PtCu2 (I4/mmm)
functional: r2SCAN
density of states N(E) averaged over approximately E_F ± 0.2 eV: 0.346 states/eV per atom
avg. Fermi velocity v_F: 8.429 10⁵ m/s
ħω_p (directional average): 7.244 eV
basal-plane Drude plasma energy ħω_p: 7.473 eV
Drude ħω_p (c-axis component): 6.762 eV
bulk resistivity × MFP, directional mean: 8.184 10⁻¹⁶ Ω m²

BaCuSnGe2 (I4mm)
functional: HSE06
density of states N(E) averaged over approximately E_F ± 0.2 eV: 0.228 states/eV per atom

tetragonal RhNiCuAl3 (P4mm)
functional: HSE06
density of states N(E) averaged over approximately E_F ± 0.2 eV: 0.219 states/eV per atom

tetragonal CaTaIr2Al (I-4m2), on the lattice of CaZrIr2Al
functional: LDA
density of states N(E) averaged over approximately E_F ± 0.2 eV: 0.658 states/eV per atom

tetragonal TaNbRu4Rh2 (P4/mmm)
functional: HSE12s
density of states N(E) averaged over approximately E_F ± 0.2 eV: 0.788 states/eV per atom

monoclinic TiSnSe4 (C2/m)
functional: HSE06+D3(BJ)
density of states N(E) averaged over approximately E_F ± 0.2 eV: 0.132 states/eV per atom

γ′-tetracobalt nitride, +2.4% biaxial strain in the (001) plane
functional: r²SCAN+rVV10
density of states N(E) averaged over approximately E_F ± 0.2 eV: 0.929 states/eV per atom
spin polarization P close to the Fermi level: -78.70 %
highest spin magnetic moment among all atomic sites: 2.115 Bohr magnetons
strain energy: 16.10 meV per atom
direction-averaged in-plane stress σ_ip (positive for tension): 10.18 GPa
measured: Co4N (Pm-3m): ordered moment 1.75 μB (film, for Co, 17 K, polarised neutron reflectivity at 0.5 T)

AlB2-type tantalum diboride (P6/mmm), -3% uniaxial strain along [11-20]
functional: WC
density of states N(E) averaged over approximately E_F ± 0.2 eV: 0.340 states/eV per atom
avg. Fermi velocity v_F: 8.661 10⁵ m/s
strain energy: 14.99 meV per atom
longitudinal stress in uniaxial tension (+) or compression (−): -17.54 GPa

tetragonal TaV5W2 (I4/mmm)
functional: HISS
density of states N(E) averaged over approximately E_F ± 0.2 eV: 1.030 states/eV per atom

tetragonal CaMg2Al2 (I4/mmm)
functional: TM
density of states N(E) averaged over approximately E_F ± 0.2 eV: 0.450 states/eV per atom

HfRhPtAl (I-4m2)
functional: r2SCAN
density of states N(E) averaged over approximately E_F ± 0.2 eV: 0.183 states/eV per atom
avg. Fermi velocity v_F: 4.388 10⁵ m/s
ħω_p (directional average): 2.621 eV
bulk resistivity × MFP, directional mean: 39.14 10⁻¹⁶ Ω m²
ρλ product along [001]: 21.67 10⁻¹⁶ Ω m²

rhombohedral LaPtSi2 (R-3m)
functional: vdW-DF3-opt1
density of states N(E) averaged over approximately E_F ± 0.2 eV: 0.376 states/eV per atom
avg. Fermi velocity v_F: 5.682 10⁵ m/s

rhombohedral Ni2Ge2STe3 (R3m)
functional: optB88-vdW
density of states N(E) averaged over approximately E_F ± 0.2 eV: 0.468 states/eV per atom

tetragonal Zr5Ni3 (P4/mmm)
functional: r2SCAN
density of states N(E) averaged over approximately E_F ± 0.2 eV: 0.996 states/eV per atom
Hill shear modulus: 40.14 GPa
Hill-averaged Young's modulus: 108.9 GPa
elastic stiffness constant C11: 201.3 GPa
elastic stiffness constant C12: 84.53 GPa
elastic stiffness constant C13: 100.9 GPa

cubic NbTiMo2 (F-43m), on the lattice of NbWMo2
functional: LDA
density of states N(E) averaged over approximately E_F ± 0.2 eV: 1.021 states/eV per atom
avg. Fermi velocity v_F: 5.446 10⁵ m/s

rhombohedral NiCrF6 (R-3)
functional: PBEsol
remark: not the ground state
density of states N(E) averaged over approximately E_F ± 0.2 eV: 0.848 states/eV per atom
spin polarization P close to the Fermi level: 96.50 %
highest spin magnetic moment among all atomic sites: 1.847 Bohr magnetons